DFT results

Crystal  Space group  System  Method  Remark  ΔH_f [eV atom⁻¹]  experimental value
Sn6S2PoTe3  C2/m  -  DFT-r2SCAN  -  -0.25  -
Mg-Zr-Ta compound Mg5ZrTa3  C2/m  C2/m-type order, 43% pairs of dissimilar atoms  DFT-r2SCAN  -  0.14  -
K2SiS3  C2/m  -  DFT-PBEsol  -  -1.14  -
LaH2Br  R-3m  -  RPA@r2SCAN  -  -1.24  -
AsS2  P6_3/mmc  -  DFT (LDA)  -  0.12  -
titanium tin nitride (Ti2SnN)  P6_3/mmc  -  PET-MAD-S 1.6 (machine-learned potential)  -  -1.21  -
ordered Mo3Sn0.5Si0.5  P4/mmm  -  PET-MAD-S 1.6 (machine-learned potential)  -  0.12  -
MnB2SiO6  R-3  -  DFT-r2SCAN  -  -2.58  -
CdCuO2  I-42d  -  SevenNet-0 (machine-learned potential)  -  -0.71  -
TiWS3Se  R3m  -  SCAN+rVV10  doubtful: it includes the strain energy of another functional's geometry  -1.05  -
SrMg2Sb2O8  P-3  -  DFT-HSE06  -  -2.04  -
Cs2Tl2NiPdSe4  Pmm2  -  PET-OMat-S (machine-learned potential)  -  -0.59  -
LaFI2  R3m  -  SCAN+rVV10  -  -2.90  -
zirconium titanium iron arsenide (Zr2Ti2Fe2As3)  Ima2  -  r2SCAN+rVV10  doubtful: it includes the strain energy of another functional's geometry  -0.69  -
ordered AlP0.2As0.6Sb0.2  Imm2  -  MS-PBEl  -  -0.48  -
FeAl  Pnma  -  SevenNet-0 (machine-learned potential)  -  -0.33  FeAl (Pm-3m): formation enthalpy = -50 kJ/mol (thermochemical measurement)
Hf-V-Rh compound Hf3VRh4  I4/mmm  -  DFT-PBEsol  -  -0.65  -
ordered Sn0.5Si0.5As  I-42d  -  DFT-HSE06  doubtful: it includes the strain energy of another functional's geometry  0.11  -
C3H5AuClN  P2_1/m  -  rVV10  -  -0.16  -
La-Rh-Al compound La2Rh3Al  R-3m  -  MACE-MPA-0 (machine-learned potential)  -  -0.86  -
CsCdAlP2  C2/m  -  DFT (LDA)  doubtful: it includes the strain energy of another functional's geometry  -0.40  -
TlSe-type In0.5Ga0.5Te  -  -  DFT (LDA)  doubtful: it includes the strain energy of another functional's geometry  -0.22  -
Sc4Ag2InAl  R-3m  -  DFT-r2SCAN  -  -0.42  -
lead lanthanum selenide (PbLa2Se3)  P-3m1  -  DFT-r2SCAN  -  -1.69  -